We ran BEEF-vdW on orthorhombic intermetallic W₄IrPt₃ (Fmm2) and found that its electronic density of states near the Fermi level (within about 0.2 eV) is 0.572 states/eV per atom.
We ran EAM (force field) on hexagonal intermetallic Cu₇Ag (P-6m2) and found that its V/N is 12.6 Å3/atom.
We ran r2SCAN+D3(BJ) on C5H14ClN3 (P21/c) (at 4 GPa) and found that its V/N is 7.1 Å3/atom. When C5H14ClN3 (P21/c) at ambient pressure is measured, the volume is 8.91 Å³/atom (120 K, diffraction).
When tetragonal Mn₂GeSe₄ (I-42m) is calculated with HSE06 hybrid DFT (remark: doubtful: it includes the strain energy of another functional's geometry), the enthalpy of formation is -0.67 eV/atom.
When orthorhombic MgZnLa₂Ge₂ (magnesium zinc lanthanum germanide) (Immm) is calculated with DFT (PBEsol), the electronic density of states near the Fermi level (within about 0.2 eV) is 0.552 states/eV per atom, the Hill shear modulus is 39.26 GPa, the E_Hill is 97.09 GPa, the ν_VRH is 0.236, the longitudinal wave speed cL in a polycrystal is 4.318 km/s and the transverse sound velocity vt of the polycrystalline aggregate is 2.537 km/s.
When tetragonal TlSe is calculated with HSE06 hybrid DFT, the calculated energy gap is 0.74 eV. Experimentally, it has a band gap of 0.74 eV (298 K).
We ran HSE06 hybrid DFT on tetragonal intermetallic SrAg₄ (I4/mmm) and found that its calculated energy gap is 0.00 eV.
We ran r2SCAN meta-GGA on monoclinic Ge₅Si₅C₂ (Cm) (+0.8% uniaxial strain along [010]) and found that its V/N is 17.7 Å3/atom.
When B11 TiAg (P4/nmm) (+1.6% uniaxial strain along [110]) is calculated with r2SCAN meta-GGA, the V/N is 17.2 Å3/atom. Experiment gives unstrained TiAg (P4/mmm) a volume of 17.17 Å³/atom (diffraction).
When orthorhombic AlNbO₄ (aluminum niobium oxide) (P2₁2₁2) is calculated with r2SCAN meta-GGA (remark: doubtful: it includes the strain energy of another functional's geometry), the enthalpy of formation is -3.07 eV/atom.
When monoclinic Cd₄ZnSTeSe₃ (C2) (+1.6% uniaxial strain along [010]) is calculated with DFT (PBEsol), the total energy per atom referenced to zero strain is 0.618 meV atom⁻¹ and the σ (uniaxial, tension positive) is 0.488 GPa.
When hexagonal ZrCo₆Pt₄Si₂ (zirconium cobalt platinum silicide) (P-6m2) is calculated with DFT (PBEsol), the crystal density is 12.58 g cm⁻³, the average nearest-neighbour interatomic distance is 2.491 Å, the lattice parameter a is 4.863 Å, the unit-cell parameter c is 8.257 Å and the d_avg (Pt site to first-shell neighbours) is 2.553 Å.